First-principles data

S<sub>2</sub>TeZr (Pm), +3% biaxial strain in the (001) plane by HSE06+D3(BJ) → calculated direct band gap 1.126 eV
InGaPAs (Pmm2), +1.6% biaxial strain in the (001) plane, other dimensions held by M08-SO → calculated direct band gap 2.460 eV
Ba<sub>2</sub>CdF<sub>6</sub> (I4/mmm), on the lattice of Ba2MgF6 by HSEsol → calculated direct band gap 7.505 eV
Hg<sub>5</sub>Se<sub>5</sub>TeZn (P3), +3% biaxial strain in the (0001) plane by hybrid DFT (HSE06) → calculated direct band gap 0.194 eV
F<sub>8</sub>O<sub>2</sub>PbTa<sub>2</sub> (P-1), on the lattice of PbV2O2F8 by DSH → calculated direct band gap 7.799 eV
Cs<sub>4</sub>PRb<sub>2</sub>Sb (P-6m2) by hybrid DFT (HSE06) → calculated direct band gap 0.743 eV, direction-averaged hole mass m<sub>h</sub> (harmonic mean) 1.322 m_e
C<sub>8</sub>H<sub>7</sub>SbO<sub>2</sub> (P2<sub>1</sub>) by HSE06+D3(BJ) → calculated direct band gap 3.299 eV
Ag2HgGeS4 (I-42m) by evGW@r2SCAN → calculated direct band gap 1.247 eV
Al3BAs3Sb (Amm2), -3% uniaxial strain along [001], other dimensions held by hybrid DFT (HSE06) → calculated direct band gap 1.398 eV, ΔE vs. the undeformed cell 8.236 meV/atom, tension-positive uniaxial stress -4.052 GPa
Al<sub>5</sub>PSb<sub>4</sub> (I-4), at 1.5 GPa by TASK → calculated direct band gap 2.357 eV
C<sub>16</sub>Co<sub>3</sub>CrNO<sub>14</sub> (P2<sub>1</sub>/m), at 6 GPa by hybrid DFT (HSE06) → calculated direct band gap 2.961 eV
C<sub>24</sub>H<sub>15</sub>F<sub>6</sub>O<sub>8</sub>PSe<sub>8</sub> (P-1), on the lattice of C24H15F6O8PS8 by ωB97X (remark: doubtful) → calculated direct band gap 3.359 eV
O<sub>3</sub>PbSr (I4/mcm), on the lattice of SrRuO3 by DFT (r2SCAN) → calculated direct band gap 1.169 eV [measured: unstrained O3PbSr (Pnma): band gap 1.76 eV (optical)]
ZrSnSe4, sheet, +1% biaxial strain in its plane by DFT (r2SCAN) (remark: doubtful: the gap is so narrow that the bands may be crossed or inverted) → calculated direct band gap 0.575 eV
Se<sub>2</sub>Sn (C2/c) by DFT (r2SCAN) → calculated direct band gap 0.471 eV [measured: Se2Sn (P-3m1): smallest direct gap 1.62 eV (optical measurement)]
BiO<sub>2</sub> (C2/c), +3% biaxial strain in the (001) plane by r2SCAN+rVV10 → calculated direct band gap 1.349 eV [measured: unstrained BiO2 (C2/c): band gap 2.0 eV (powder)]
C<sub>3</sub>H<sub>3</sub>N<sub>7</sub>O<sub>3</sub> (P-1), -1.6% biaxial strain in the (100) plane by CAM-B3LYP → calculated direct band gap 7.476 eV
La<sub>4</sub>O<sub>12</sub>Ti<sub>3</sub> (R-3), +1.6% biaxial strain in the (0001) plane by GW (G0W0@HSE06) → calculated direct band gap 4.834 eV [measured: unstrained La4O12Ti3 (R-3): band gap 3.95 eV (powder, diffuse reflectance onset)]
Cs2BaPb2Te4 (C2/m), +3.6% shear strain between [001] and [010] by evGW0@r2SCAN → calculated direct band gap 1.628 eV
Be<sub>2</sub>Cd<sub>4</sub>HgMgTe<sub>8</sub> (Imm2), +1.2% shear strain between [001] and [010] by EV93 → calculated direct band gap 1.313 eV
YLa3O6 (R-3) by hybrid DFT (HSE06) → calculated direct band gap 5.347 eV, direction-averaged hole mass m<sub>h</sub> (harmonic mean) 1.899 m_e
CsHPb (P2<sub>1</sub>/m), on the lattice of CsSnH by WC → calculated direct band gap 0.514 eV
demicheleite-(Br) (BiSBr) (Pnma), +3.6% biaxial strain in the (010) plane, other dimensions held by HSE06@PBE → calculated direct band gap 2.861 eV [measured: BiSBr (Pnma): smallest direct gap 2.03 eV (film, photothermal deflection spectroscopy)]
CdCl<sub>6</sub>K<sub>4</sub> (R-3c), +1.5% biaxial strain in the (0001) plane by evGW0@r2SCAN → calculated direct band gap 7.329 eV
La<sub>4</sub>O<sub>8</sub>Pt (Cmmm), at 1.5 GPa by M06-HF → calculated direct band gap 10.18 eV
IOY (P4/nmm) by HSE06+D3(BJ) → calculated direct band gap 4.727 eV
HfO<sub>4</sub>Sn<sub>2</sub> (P4<sub>2</sub>/mbc) by DFT (r2SCAN) → calculated direct band gap 2.233 eV
BaSi4O9 (C2), on the lattice of PbSi4O9 by hybrid DFT (HSE06) → calculated direct band gap 6.509 eV, isotropic shear modulus μ (Hill approximation) 51.28 GPa, E<sub>Hill</sub> 139.7 GPa, Poisson's ratio (Hill) 0.362, longitudinal wave velocity of the polycrystalline aggregate 7.520 km s⁻¹, isotropic aggregate V<sub>S</sub> 3.497 km s⁻¹
C6N4 (P21/c), at 2 GPa by HSE06+D3 → calculated direct band gap 3.003 eV
AsMg<sub>2</sub>N<sub>3</sub> (Cmc2<sub>1</sub>), +1.12% shear strain between [100] and [001] by hybrid DFT (HSE06) → calculated direct band gap 4.277 eV, median optical transition energy E<sub>med</sub> 9.713 eV, ΔE vs. the undeformed cell 0.413 meV/atom, τ 0.991 GPa
HgCdZn2TeSe3 (Pm) by hybrid DFT (HSE06) → calculated direct band gap 0.701 eV
GaInMgO<sub>6</sub>Zn<sub>2</sub> (Pm), +0.5% biaxial strain in the (001) plane by PBE0@PBE → calculated direct band gap 3.438 eV